InGa₂P₃ (No. 119), P = 4 GPa | LDA | average volume per atom 20.6 Å³/atom
PdAu₅ (No. 65) | r²SCAN | average volume per atom 17.1 Å³/atom
RbK₂TlI₄ (No. 10) | r²SCAN | average volume per atom 45.9 Å³/atom
InAu₂Sb (No. 6), +0.75% uniaxial deformation along [010] | MACE-MPA-0 (machine-learned potential) | average volume per atom 22.7 Å³/atom
In₂ZrF₆ (No. 164) | r2SCAN+rVV10 | average volume per atom 17.5 Å³/atom
Hf₂SnSSe₅ (No. 8), +1% uniaxial deformation along [010] | HSE06+D3(BJ) | average volume per atom 24.1 Å³/atom
Li₂YO₆I (No. 148), P = 8 GPa | GGA-PBEsol | average volume per atom 10.8 Å³/atom
BiN₂F₅ (No. 71) | rVV10 | average volume per atom 17.7 Å³/atom
graphite (carbon) (No. 194), -1% uniaxial deformation along [11̄00] | GFN1-xTB (tight binding) | average volume per atom 8.5 Å³/atom; vs expt.: unstrained C (P63/mmc): volume = 8.82 Å³/atom (diffraction)
Ba₂AuIn₃ (No. 8) | r²SCAN | average volume per atom 31.1 Å³/atom
LaMn₂AlGaC (No. 99) | r²SCAN (remark: doubtful) | average volume per atom 16.2 Å³/atom
GaAl2BAs4 (Pm) | GGA-PBEsol | average volume per atom 20.2 Å³/atom